Computed values

Task: estimate the r2SCAN+rVV10 result for SiS (space group No. 62) (no spin).
Answer: volume 19.3 Å³/atom

Q: What does r2SCAN+U give for RbBaBiF$_{6}$ (space group No. 143)?
A: The volume is 17.2 Å³/atom.

Q: What does DFT (r2SCAN) give for mcconnellite (CuCrO$_{2}$)?
A: The volume is 10.8 Å³/atom.
As measured, CuCrO2 (R-3m) has a volume of 10.91 Å³/atom (diffraction).

Q: What does r2SCAN+U give for HgGe$_{7}$V$_{16}$O$_{48}$ (space group No. 2)?
A: The volume is 10.4 Å³/atom.

Task: estimate the r2SCANh result for Sr$_{8}$Ag$_{7}$Cu(AsO$_{4}$)$_{8}$ (space group No. 5).
Answer: volume 15.0 Å³/atom

Q: What does DFT (r2SCAN) give for BaGeC (space group No. 71)?
A: The volume is 24.8 Å³/atom.

Q: What does hybrid DFT (HSE06) give for Li11GaMo6O24 (space group P1)?
A: The volume is 13.9 Å³/atom.

Task: estimate the r2SCAN+rVV10 result for CuCrO$_{4}$ (space group No. 11).
Answer: volume 11.6 Å³/atom

Task: estimate the DFT (r2SCAN) result for BaPtBi (space group No. 198).
Answer: volume 32.4 Å³/atom

Task: estimate the HSE06+D3 result for Pb$_{2}$UO$_{5}$ (space group No. 61).
Answer: volume 16.6 Å³/atom

Q: What does DFT (r2SCAN) give for Tl2UO4 (space group Cmce)?
A: The volume is 19.0 Å³/atom.

Q: What does HSE06+D3 give for BaCu2TeSe (space group Pnma)?
A: The volume is 22.4 Å³/atom.

Q: What does DFT (r2SCAN) give for Ir$_{2}$BeSi (space group No. 123)?
A: The volume is 11.8 Å³/atom.

Q: What does DFT (r2SCAN) give for ZnPt$_{2}$Ru$_{3}$O$_{12}$ (space group No. 65)?
A: The volume is 10.7 Å³/atom.

Task: estimate the r2SCAN+rVV10 result for NbMoTcS$_{6}$ (space group No. 176).
Answer: volume 18.4 Å³/atom

Q: What does DFT (r2SCAN) give for cubic perovskite CsSnCl$_{3}$?
A: The volume is 34.5 Å³/atom.
Experimentally, it has a volume of 33.35 Å³/atom (diffraction).